[PBEsol] Re3Ir (No. 139): heat of formation = -0.09 eV atom⁻¹
[PET-OMat-S (machine-learned potential)] Cu3Se2 (No. 99): heat of formation = -0.09 eV atom⁻¹ [measured: Cu3Se2 (P-421m): formation enthalpy -94.6 kJ/mol (powder, 298.15 K, EMF)]
[vdW-DF-cx] LiAuB2C2 (P-3m1) (remark: doubtful: it includes the strain energy of another functional's geometry): heat of formation = 0.12 eV atom⁻¹
[PBE] Cs4LiAgBi2 (No. 12), 1 + 1 superlattice: heat of formation = -0.39 eV atom⁻¹
[PBE] PtRuNi2Si4 (Pm): heat of formation = -0.57 eV atom⁻¹
[r2SCAN+D3(BJ)] In2AlPSb2 (No. 119) (remark: doubtful: it includes the strain energy of another functional's geometry): heat of formation = -0.23 eV atom⁻¹
[LDA] Li2TeO3 (No. 9): heat of formation = -1.86 eV atom⁻¹
[revPBE] Hf2S2TeSe (No. 156), 1 + 1 superlattice (remark: doubtful: it includes the strain energy of another functional's geometry): heat of formation = -1.25 eV atom⁻¹
[PBEsol] La6LuSc (No. 25), 2 + 2 superlattice: heat of formation = 0.06 eV atom⁻¹
[PET-OMAD-S (machine-learned potential)] Na2BiSbS3Se (No. 25), 2 + 2 superlattice: heat of formation = -0.69 eV atom⁻¹
[r²SCAN] 2H-GaSb: heat of formation = -0.22 eV atom⁻¹ [measured: GaSb (F-43m): formation enthalpy -45.91 kJ/mol (298 K, tin solution calorimetry)]
[PET-MAD-S 1.6 (machine-learned potential)] Li2Ag3Au3 (No. 164), 2 + 2 superlattice: heat of formation = -0.25 eV atom⁻¹
[PBE+D3(BJ)] MoSeTe, two-dimensional structure: heat of formation = -0.34 eV atom⁻¹
[PBEsol] LiAg2Ge (No. 225): heat of formation = -0.18 eV atom⁻¹
[r²SCAN] CuNi2Ge2 (No. 51): heat of formation = -0.18 eV atom⁻¹
[LDA] WMoSe4 (No. 187) (remark: doubtful: it includes the strain energy of another functional's geometry): heat of formation = -0.66 eV atom⁻¹
[PET-OMAD-S (machine-learned potential)] Zr2TaNbN4 (No. 11), 2 + 2 superlattice: heat of formation = -1.64 eV atom⁻¹
[PBE] Ga3Sb2As (P-4m2): heat of formation = -0.21 eV atom⁻¹
[PBE] Cs2WBr3Cl3 (No. 166), 2 + 2 superlattice: heat of formation = -1.34 eV atom⁻¹
[WC] In3AsSb2 (No. 156): heat of formation = -0.11 eV atom⁻¹
[r2SCAN+SOC] LaZn2 (No. 191) (remark: doubtful: it includes the strain energy of another functional's geometry): heat of formation = -0.37 eV atom⁻¹ [measured: LaZn2 (Imma): formation enthalpy -101.1 kJ/mol (powder, 298 K, solution calorimetry in liquid tin)]
[PBEsol] ZnSnSb2 (No. 122): heat of formation = -0.02 eV atom⁻¹
[r2SCAN+D3(BJ)] In3PAsSb (No. 44) (remark: doubtful: it includes the strain energy of another functional's geometry): heat of formation = -0.28 eV atom⁻¹
[PBE+D3(BJ)] VSnSe2S2 (No. 164), 4 + 4 superlattice: heat of formation = -0.55 eV atom⁻¹